Computed values

Task: estimate the PBE+U result for InFeO3 in R3c, rhombohedral (alternating spin-up and spin-down (0001) planes).
Answer: largest spin moment on one atom 4.078 μB

Task: estimate the r²SCAN result for K4MoPtF12 in R-3m, rhombohedral.
Answer: largest spin moment on one atom 1.093 μB

Q: What does HSE give for HfTaTiO6 in Imm2, orthorhombic?
A: The largest spin moment on one atom is 0.930 μB.

Q: What does PBE+U give for MgMnZn8O10 in P3m1, trigonal?
A: The largest spin moment on one atom is 4.560 μB.

Task: estimate the GGA-PBE result for VFeP8 in C2/c, monoclinic.
Answer: largest spin moment on one atom 0.750 μB

Q: What does GGA-PBE give for Li2MnV3O8 in R3m, rhombohedral?
A: The largest spin moment on one atom is 4.407 μB.

Task: estimate the GGA-PBE result for HfTiV2O8 in Cm, monoclinic.
Answer: largest spin moment on one atom 0.928 μB

Task: estimate the GGA-PBE result for Hf9Mn6CoIn14 in Fm-3m.
Answer: largest spin moment on one atom 0.910 μB

Q: What does GGA-PBEsol give for As2FeGaO6 in R3?
A: The largest spin moment on one atom is 3.956 μB.

Q: What does PBE+U give for Ba3Fe2O6 in I4/mmm, tetragonal?
A: The largest spin moment on one atom is 4.130 μB.

Task: estimate the r²SCAN result for La2CoIrO6 in P21/c, monoclinic.
Answer: largest spin moment on one atom 2.700 μB

Q: What does GGA-PBE give for KCrP2O7 in C2?
A: The largest spin moment on one atom is 3.078 μB.

Task: estimate the WC result for Gd2O2Se (gadolinium oxyselenide) in P-3m1, trigonal (uniaxial [0001] strain of +1.5%).
Answer: largest spin moment on one atom 6.892 μB

Task: estimate the r²SCAN result for AgFeCrF6 in P42nm, tetragonal.
Answer: largest spin moment on one atom 3.710 μB

Task: estimate the r²SCAN result for Cs4NiGe2O7 in P-1, triclinic.
Answer: largest spin moment on one atom 1.620 μB

Task: estimate the GGA-PBEsol result for Cs2RuCl6 (cesium hexachlororuthenate(IV)) in Fm-3m, cubic (uniaxial [001] strain of +0.75%).
Answer: largest spin moment on one atom 1.373 μB, energy relative to the unstrained cell 0.005 meV/atom and uniaxial stress, positive in tension 0.102 GPa

Q: What does SCAN give for Co3O4 (cobalt(II,III) oxide) in Fd-3m, cubic?
A: The largest spin moment on one atom is 2.610 μB.
As measured, it has an ordered moment of 3.26 μB (spinel, for Co, 4.2 K, Co2+ on tetrahedral A sites).

Q: What does r²SCAN give for LiLa4CrO8 in Cmmm?
A: The largest spin moment on one atom is 2.740 μB.

Q: What does PBE+U give for MnFeV4O12 in C2, monoclinic?
A: The largest spin moment on one atom is 4.560 μB.

Task: estimate the PBE+U result for LaAgCrO4 in P4/nmm, tetragonal.
Answer: largest spin moment on one atom 2.630 μB

Task: estimate the GGA-PBE result for LiCoSn4 in I4/mcm, tetragonal.
Answer: largest spin moment on one atom 0.000 μB

Task: estimate the GGA-PBEsol result for CaMn2Sb2 in P-3m1, trigonal (at a pressure of 6 GPa).
Answer: largest spin moment on one atom 3.304 μB
Measurements on CaMn2Sb2 (P-3m1) at ambient pressure find an ordered moment of 3.4 μB (for Mn, neutron diffraction).

Task: estimate the r²SCAN result for ScMnBO4 in Pmc21, orthorhombic.
Answer: largest spin moment on one atom 4.550 μB

Q: What does r²SCAN give for CaFe2B2O7 in R-3c, rhombohedral?
A: The largest spin moment on one atom is 3.990 μB.